DFT results

RhPdO₂ delafossite
functional: DFT-r2SCAN
density: 8.32 g/cm3
formation energy with respect to competing phases: -19 meV atom⁻¹
atomization energy per atom: 4.53 eV atom⁻¹
density of states at the Fermi energy: 0.15 per eV per atom

Hg₂Gd [No. 191]
functional: DFT-r2SCAN
formation energy: -0.49 eV atom⁻¹

Cr₂PtO₈(001) slab [No. 12], nonmagnetic calculation
functional: r²SCAN+D4
γ_surf: 0.15 J/m²

Sn₃FeCu₂S₈(101̄1) slab [No. 166], nonmagnetic calculation
functional: r²SCAN+rVV10
γ_surf: 0.60 J/m²

BeCd₃Te₄ [No. 121]
functional: DFT-HSE06
calculated smallest direct band-gap energy Eg,dir: 2.04 eV
calculated band gap in the presence of spin-orbit coupling: 1.74 eV

InAlBiAs [I212121]
functional: RPBE
N adsorption energy (RPBE): 0.90 eV

MgTi11B24 [R-3m], (12-32) surface
functional: DFT-r2SCAN
γ_surf: 3.42 J/m²

Al₃Fe₄Mn [No. 123]
functional: DFT-r2SCAN
V/N: 12.8 Å³/atom

Sn₅Zn₂Cd₃Cu₁₀S₂₀ [No. 5]
functional: DFT-r2SCAN
B0: 74 GPa

LiBa4CaSi8B4O28 [Cm]
functional: PBE0
remark: the magnetic order is undecided
magnetic moment per atom: 0.02 μB per atom

ZnCd₄Te₅ [No. 82], elements: metals
functional: DFT-r2SCAN
energy cost of the most favourable interchange of two atoms of different species: 0.05 eV

Th₂Se₅ [No. 60], tellurium replacing thorium (Te_Th)
functional: the study of a defect (r²SCAN, against HSE06's band edges)
defect formation energy (DFE) with EF at the center of the band gap, under defect-favoring growth conditions: 1.76 eV

Zr₄Mo₇O₃₂S [No. 1]
functional: r²SCANh
calculated band gap in the presence of spin-orbit coupling: 4.10 eV
density: 4.58 g/cm3
formation energy with respect to competing phases: 39 meV atom⁻¹

AlNiTi₂ [No. 139]
functional: DFT-r2SCAN
B0: 136 GPa

Ba2As2S5 [Pca21]
functional: DFT-HSE06
calculated VBM–CBM gap: 2.01 eV
observed: band gap 2.02 eV (powder, diffuse reflectance)

GaIrLi [No. 194]
functional: DFT-r2SCAN
density: 11.64 g/cm3
formation energy with respect to competing phases: 46 meV atom⁻¹
atomization energy per atom: 4.30 eV atom⁻¹
density of states at the Fermi energy: 0.32 per eV per atom

Rh₅FeSc₂B₂ [No. 127]
functional: DFT-r2SCAN
density: 8.65 g/cm3
formation energy with respect to competing phases: -52 meV atom⁻¹
atomization energy per atom: 6.04 eV atom⁻¹
density of states at the Fermi energy: 0.27 per eV per atom

Bi₃CuLa₅(101̄0) slab [No. 193]
functional: DFT-r2SCAN
γ_surf: 0.69 J/m²

Be3As2 [Ia-3]
functional: DFT-HSE06
calculated smallest direct band-gap energy Eg,dir: 1.24 eV

AuAl16Ti7O40 [Fmm2]
functional: DFT-r2SCAN
B0: 201 GPa

InSb₂S₄I [No. 12], temperature: 300, carriers: holes, doping: 19
functional: DFT-r2SCAN
μh (AMSET, 300 K, second-best axis): 5 cm2/V·s
relative contribution of polar optical phonons to hole scattering in the pure crystal at 300 K: 97 %
inverse hole lifetime due to polar phonons in the impurity-free crystal at 300 K: 203.3 per ps
hole drift mobility μ computed using AMSET at a carrier density of 10¹⁹ cm⁻³ and 300 K: 8 cm2/V·s
σ (p = 10¹⁹ cm⁻³, 300 K, AMSET): 13 S/cm
AMSET best-axis power factor S²σ at optimal hole doping at 300 K: 19.5 μW/(cm K²)

BiLa₂O₅(100) slab [No. 14]
functional: DFT-r2SCAN
E_vac − EF: 4.30 eV

Ti47CrIn16 [Cm]
functional: DFT-r2SCAN
density: 5.87 g/cm3
formation energy with respect to competing phases: 10 meV atom⁻¹
atomization energy per atom: 4.28 eV atom⁻¹
density of states at the Fermi energy: 0.73 per eV per atom

NbTe₅(041) slab [No. 63]
functional: r²SCAN+D4
E_vac − EF: 4.38 eV

InAg₃I₆(101̄) slab [No. 5]
functional: r²SCAN+rVV10
γ_surf: 0.20 J/m²

Zn15SnGe16As8P24 [P1], (001) surface
functional: DFT-r2SCAN
γ_surf: 0.78 J/m²

Zr₃GeN₂ [No. 194], hydrogen interstitial defect (Hᵢ)
functional: DFT-r2SCAN
binding energy Eb of one inserted H atom: -0.31 eV
excess volume of the cell with one added H atom over the pristine cell: 2.2 Å3
net cell magnetic moment change ΔM for one added H atom: 0.00 Bohr magnetons

Al₃Co [No. 12], bromine interstitial defect (Brᵢ)
functional: DFT-r2SCAN
remark: with the framework broken
binding energy Eb of one inserted Br atom: -2.33 eV

Cu₃CoY₄ [No. 6]
functional: DFT-r2SCAN
maximum local magnetic moment: 1.23 Bohr magnetons
magnetisation μ0M: 0.00 T
absolute DOS spin polarization at EF: 0.00 %
energetic preference for ferromagnetism over the lowest-lying alternative ordering: -20 meV per magnetic atom

InVO2 [C2/m]
functional: DFT-r2SCAN
remark: the magnetic order is undecided
maximum local magnetic moment: 1.40 Bohr magnetons
magnetisation μ0M: 0.40 T
absolute DOS spin polarization at EF: 74 %
energetic preference for ferromagnetism over the lowest-lying alternative ordering: 1 meV per magnetic atom

BaSiP₂ [No. 122]
functional: DFT-HSE06
calculated VBM–CBM gap: 1.42 eV

Ir₂Hg₂O₇ [No. 227]
functional: DFT-r2SCAN
density: 11.20 g/cm3
formation energy with respect to competing phases: -40 meV atom⁻¹
atomization energy per atom: 3.89 eV atom⁻¹
density of states at the Fermi energy: 0.45 per eV per atom